Calculated properties

The (001) surface of Y2O3 in P-421c (5.9 Å film) was studied in GGA-PBEsol, where its avg. NN distance rNN equals 2.059 Å, its film thickness t from the outermost nuclear positions equals 4.713 Å and its minimum distance between any two atoms equals 1.991 Å. Within GGA-PBE, CaF2-type CoSi2(111) surface (12.4 Å thick film) is found to have a density of states N(E) averaged over approximately EF ± 0.2 eV of 0.528 states/eV per atom. TiCoNiSi6(100) surface in I4mm (7.3 Å thick film) was studied in r2SCAN+rVV10 (remark: doubtful: it includes the strain energy of another functional's geometry), where its surface energy γ equals 1.80 J/m^2. Within SevenNet-l3i5 (machine-learned potential), HfZrTiN3 in Imm2 (remark: without LO-TO splitting) is found to have a top zone-centre optical mode of 515 cm-1. Within GGA-PBE, a (10-10)-oriented slab of MnZnTe2 (≈11 Å thick, Te → S substitution at the outermost Te sites) is found to have a magnetic moment per atom of 1.08 μ_B/atom. Within PBE+D3(BJ), substitutional Sb on the Se site (site 3 of 3) in HfTiSSe3 in P3m1 (1 out of 12) is found to have a lattice constant a of 3.573 Å, a unit-cell edge length c of 11.85 Å, a ⟨d⟩ from the doped site to its 3 NNs of 2.810 Å and a change in average atomic volume of 0.327 %. Within rev-vdW-DF2, TiNb3Ru6Al2(10-10) surface in P-3m1 (3.8 Å thick film) (remark: doubtful: it includes the strain energy of another functional's geometry) is found to have a surface energy γ of 2.86 J/m^2. When bulk V2O5 (Pmmn) is measured, the smallest direct gap is 2.3 eV (powder, diffuse reflectance). The (010) surface of alpha-V2O5 in Pmmn (5.8 Å film) was studied in GGA-PBEsol, where its calculated smallest valence-to-conduction band gap at the same k-point equals 1.828 eV. Cs2AlGaS4 in C2 was studied in SCAN (remark: doubtful: it includes the strain energy of another functional's geometry), where its CsGaS2–CsAlS2 mixing energy (C2/c endmembers as reference) equals 2.155 meV per atom. In substituting for Pd in PdGa5 in I4/mcm (1 in 4) was studied in GGA-PBEsol, where its lattice constant a equals 6.466 Å, its unit-cell edge length c equals 10.22 Å, its ⟨d⟩ from the doped site to its 10 NNs equals 2.827 Å and its change in average atomic volume equals 4.910 %. Within PET-OMat-S (machine-learned potential), LiNiCdIn in F-43m is found to have a volume per atom of 16.2 A^3/atom. Within GGA-PBE, a (10-10) film of InP (about 10 Å thick, with As for the outermost P) is found to have an electron work function of 5.14 eV. Measurements on undoped CsNbWO6 (alloy, Fd-3m) find a band gap of 3.5 eV (diffuse reflectance). Within r²SCAN, a neutral W vacancy in CsNbWO6 in Imma (36-atom simulation cell) is found to have a calculated maximum gap around the Fermi energy of 2.190 eV and a calculated energy gap between occupied and unoccupied states of 0.225 eV. Within PBE+D3(BJ), Cu2OSe in P-4m2 is found to have a density of states N(E) averaged over approximately EF ± 0.4 eV of 0.414 states/eV per atom. Substitutional Ge on the Al site in Li2PdAl in F-43m (1 out of 8) was studied in vdW-DF-cx (remark: doubtful: it includes the strain energy of another functional's geometry), where its energy of substitution equals -0.32 eV. Within GGA-PBE, the (11-20) surface of GaIn3As4 in R3m (10.8 Å film) is found to have an avg. NN distance rNN of 2.591 Å, a film thickness t from the outermost nuclear positions of 9.308 Å and a minimum distance between any two atoms of 2.454 Å. Within GGA-PBE, substitutional I on the Se site (next to 3 Hf) in TaHfSe4 in P-6m2 (1 out of 16) is found to have a density of states N(E) averaged over approximately EF ± 0.4 eV of 0.539 states/eV per atom. Measurements on PbTe (Fm-3m) find an ionisation energy of 5 eV (sum of gap and electron affinity). Within WC, rock-salt PbTe(110) surface in Fm-3m (4.6 Å thick film) is found to have an ionization potential (IP) of 4.83 eV. MnBi(10-10) surface in P63/mmc (7.3 Å thick film) was studied in GGA-PBEsol, where its magnetic moment per atom equals 1.79 μ_B/atom. Within GGA-PBE, CdHgSb2S4Cl2 in Pmn21 is found to have an average electron effective mass of 0.40 mₑ. Within PBE+D3(BJ), alpha-quartz GeO2(0001) surface (9.5 Å thick film) is found to have a CBM depth below vacuum of 4.82 eV. LaGa2 in P6/mmm was studied in GGA-PBEsol, where its density of states N(E) averaged over approximately EF ± 0.2 eV equals 0.555 states/eV per atom and its average Fermi velocity equals 4.565 10⁵ m/s. Experimentally, Ni0.5Pt0.5 (alloy, Fm-3m) has an ordered moment of 0.28 μB (for Ni, magnetic diffuse neutron scattering). L10 NiPt in P4/mmm was studied in GGA-PBEsol, where its density of states N(E) averaged over approximately EF ± 0.4 eV equals 1.419 states/eV per atom, its spin polarisation near the Fermi level equals -40.52 % and its largest local spin magnetic moment μ_spin equals 0.751 Bohr magnetons. Within PBE+D3(BJ), LaAsI6 in R3 is found to have a formation energy from the elements of -1.16 eV atom⁻¹.